First-principles data

PBEsol run on scandium gallium aluminum nitride ScGa2AlN4 (P2/m) finished: volume per atom = 9.6 A^3/atom
r2SCAN run on lead aluminum niobium oxide Pb2AlNbO6 (Pmm2) finished: m_h* (harmonic average over directions) = 0.514 m_e
r2SCAN+rVV10 run on chromium aluminum boride Cr2AlB (P63/mmc), under uniaxial strain of -1.6% in the [11-20] direction finished: computed electronic band gap = 0.00 eV
PBEsol run on La2B3C (Imm2) finished: volume per atom = 12.4 A^3/atom
r2SCAN run on AlB2-type CrB2 (P6/mmm), +1.5% shear strain between [1-100] and [11-20] finished: electronic DOS in a window of about ±0.2 eV centered on the Fermi energy = 0.399 states/eV per atom, average v_F = 3.215 10⁵ m/s, spin polarisation in the vicinity of the Fermi level = 68.09 %, maximum atom-resolved spin moment = 2.075 μB, strain energy = 1.336 meV atom⁻¹, σ_shear = 3.583 GPa [measured: unstrained CrB2 (hexagonal C32 (AlB2-type), P6/mmm): ordered moment 0.5 μB (single crystal, for Cr, neutron scattering)]
HSE06 run on cesium potassium rubidium fluoride CsK2Rb2F5 (C2/m) (remark: doubtful: it includes the strain energy of another functional's geometry) finished: formation energy referenced to the C2/m phases of CsRb4F5 and CsK4F5 = 2.868 meV atom⁻¹
PBEsol run on ScSbO4 (I41/a) finished: computed minimum vertical band gap = 2.515 eV
PET-OMat-S (machine-learned potential) run on barium thallium telluride BaTl2Te4 (Cccm) finished: volume per atom = 40.2 A^3/atom
PBEsol run on MgZn3Se2Te2 (Cm) finished: volume per atom = 26.1 A^3/atom
r2SCAN+rVV10 run on TiTaNb2Mo4 (R-3m) finished: electronic DOS in a window of about ±0.2 eV centered on the Fermi energy = 0.939 states/eV per atom
r2SCAN+D3(BJ) run on tetragonal CHN, under an applied pressure of 3 GPa finished: wavenumber of the lowest-lying optical phonon at the Brillouin zone centre (negative if imaginary) = 284.2 cm⁻¹
evGW@r2SCAN run on CuBC4N4 (P-43m), (001)-plane biaxial strain: -2.4%, cell clamped out of plane finished: computed minimum vertical band gap = 6.502 eV
HSE06 run on Rb2KTcO4 (I-4), at 7.5 GPa finished: computed electronic band gap = 2.44 eV
PET-MAD-S 1.6 (machine-learned potential) run on titanium molybdenum niobium carbide Ti2MoNbC4 (P4mm) (remark: without LO-TO splitting) finished: ω_max(Γ) = 632 cm⁻¹
HSE06 run on SrFeIrSe6 (P312) (remark: doubtful) finished: enthalpy of formation = -0.58 eV per atom
PBEsol run on zinc zirconium oxide Zn2ZrO4 (C2/m) (remark: without LO-TO splitting) finished: ω_max(Γ) = 715 cm⁻¹
WC run on Ba3OSe2 (P-3m1) finished: CBM effective mass = 0.44 m_e
PET-OMat-S+D3(BJ) (machine-learned potential) run on Ba2TlInSb2 (Cm) finished: polycrystalline transverse sound velocity = 1.589 km s⁻¹, Debye temperature from elastic constants = 157.2 K
r2SCAN run on double perovskite InNaCs2Cl6 finished: volume per atom = 29.4 A^3/atom
PBEsol run on SrBaS2O8 (R-3) (remark: without LO-TO splitting) finished: ω_max(Γ) = 1145 cm⁻¹
optB88-vdW run on Ba3MgN (Pm-3m) finished: electronic DOS in a window of about ±0.2 eV centered on the Fermi energy = 1.088 states/eV per atom
rVV10 run on CuSbF6 (R-3) (remark: doubtful: it includes the strain energy of another functional's geometry) finished: enthalpy of formation = -2.09 eV per atom
PBEsol run on magnesium lithium vanadium oxide MgLiVO4 (Cmcm), under an applied pressure of 10 GPa (remark: without LO-TO splitting) finished: ω_max(Γ) = 940 cm⁻¹
HSE06 run on intermetallic W2CuPt (P4/mmm) finished: enthalpy of formation = 0.18 eV per atom
PET-OMat-S (machine-learned potential) run on intermetallic CoNiAl2 (Pmc21) (remark: without LO-TO splitting) finished: ω_max(Γ) = 404 cm⁻¹
HSE06 run on intermetallic NiAuBi2 (P-3m1) finished: enthalpy of formation = -0.06 eV per atom
r2SCAN run on magnesium lead tin sulfide MgPb3SnS5 (R3m), under uniaxial strain of -2.4% in the [0001] direction finished: strain energy = 2.931 meV atom⁻¹, σ (uniaxial, tension positive) = -1.559 GPa
MACE-MPA-0 (machine-learned potential) run on yttrium manganese ruthenium silicide Y2Mn3RuSi4 (C222) finished: bulk modulus B = 114 GPa
BEEF-vdW run on indium aluminum phosphide InAlP2 (P-4m2), +1.5% equibiaxial strain in (110) finished: volume per atom = 23.9 A^3/atom
PBEsol run on intermetallic AgAl7 (P2/m) (remark: without LO-TO splitting) finished: ω_max(Γ) = 331 cm⁻¹
MACE-MPA-0 (machine-learned potential) run on NaCdClBr2 (P21/m) finished: volume per atom = 29.7 A^3/atom
SCAN+rVV10 run on K2RbLiOI2 (I4mm) finished: enthalpy of formation = -1.61 eV per atom